{"compound": "rutile MgF₂", "space_group": "P4₂/mnm, tetragonal", "method": "PET-OMat-S (machine-learned potential)", "volume per atom [Å^3/atom]": 11.4, "measured": "volume = 10.88 Å³/atom (diffraction)"}
{"compound": "antifluorite Rb₂S", "system": "(001) in-plane biaxial strain of -0.8%", "method": "PBEsol", "ρ [g/cm³]": 3.050, "mean distance to the closest neighbouring atom [Å]": 3.299, "shortest S nearest-neighbour distance [Å]": 3.299, "d_max from S to its first coordination shell [Å]": 3.299, "out-of-plane strain normal to (001) [%]": 0.583, "measured": "unstrained Rb2S (Fm-3m): density = 2912 kg/m³ (298 K)"}
{"compound": "tetragonal NbWSi₄", "space_group": "P4/mmm, tetragonal", "method": "r2SCAN", "incompressibility [GPa]": 206}
{"compound": "alpha-rhombohedral B", "system": "pressure: 7.5 GPa", "method": "PBEsol", "lattice parameter along the a axis [Å]": 4.819, "cell length c [Å]": 12.37, "ρ [g/cm³]": 2.598, "mean distance to the closest neighbouring atom [Å]": 1.706, "shortest B nearest-neighbour distance [Å]": 1.648, "d_max from B to its first coordination shell [Å]": 1.952, "measured": "B (alpha-rhombohedral, R-3m) at ambient pressure: a = 4.909, c = 12.57 Å (single crystal, 90 K, hexagonal setting, single-crystal X-ray diffraction); B (β-rhombohedral, R-3m) at ambient pressure: density = 2340 kg/m³"}
{"compound": "fcc Cu", "system": "ε_biax = -2.4% in the (001) plane, all other strains zero", "method": "r2SCAN", "phonon-limited basal-plane resistivity at 300 K [micro-ohm cm]": 1.498, "c-axis ρe-ph at 300 K [micro-ohm cm]": 1.490, "λe-ph": 0.113, "electron MFP at 300 K [nm]": 44.21, "measured": "unstrained Cu (Fm-3m): resistivity = 1.678 μΩ cm (polycrystal, 293 K, handbook value), electron–phonon coupling constant = 0.08 (femtosecond pump-probe reflectivity); unstrained Cu (fcc, Fm-3m): resistivity = 1.67 μΩ cm (293 K)"}
{"compound": "trigonal ordered Zn₀.₅Hg₀.₅Se", "space_group": "P3m1, trigonal", "method": "PBEsol", "remark": "without LO-TO splitting", "highest-frequency Γ mode without LO–TO splitting [cm^-1]": 207}
{"compound": "rocksalt KBr", "method": "PBEsol", "lattice parameter along the a axis [Å]": 6.527, "ρ [g/cm³]": 2.842, "mean distance to the closest neighbouring atom [Å]": 3.264, "measured": "a = 6.599 Å (single crystal, 298 K, grown from aqueous solution at 1 g, aged 4 years), density = 2.75 g/cm³ (rocksalt)"}
{"compound": "tetragonal LiBePS₄", "space_group": "I-4, tetragonal", "method": "PET-OMat-S (machine-learned potential)", "incompressibility [GPa]": 36}
{"compound": "Ti2AlCu", "space_group": "P4mm", "method": "PET-OMat-S (machine-learned potential)", "E_form [eV per atom]": -0.24}
{"compound": "B1 ScS", "system": "pressure: 2.5 GPa", "method": "PBEsol", "remark": "without LO-TO splitting", "highest-frequency Γ mode without LO–TO splitting [cm^-1]": 340}
{"compound": "inverse perovskite La₃InN", "method": "RPBE", "volume per atom [Å^3/atom]": 28.1, "measured": "volume = 26.96 Å³/atom (diffraction)"}
{"compound": "zincblende BeTe", "method": "TASK", "CBM effective mass [m_e]": 0.34}
{"compound": "hexagonal LiO", "method": "PBE0@PBE", "calculated VBM–CBM gap [eV]": 5.21, "measured": "optical gap = 3.0 eV (powder, 295 K, UV/Vis diffuse reflectance)"}
{"compound": "cubic YAu₂Sn", "space_group": "Fm-3m, cubic", "method": "PBEsol", "incompressibility [GPa]": 104}
{"compound": "tetragonal SrWO₄", "method": "PET-OMAD-S (machine-learned potential)", "incompressibility [GPa]": 69, "measured": "bulk modulus = 63 GPa (scheelite, powder, ADXRD in diamond-anvil cell)"}
{"compound": "cubic LiCu₂Si", "space_group": "Fm-3m, cubic", "method": "PET-OMAD-S (machine-learned potential)", "remark": "without LO-TO splitting", "highest-frequency Γ mode without LO–TO splitting [cm^-1]": 440}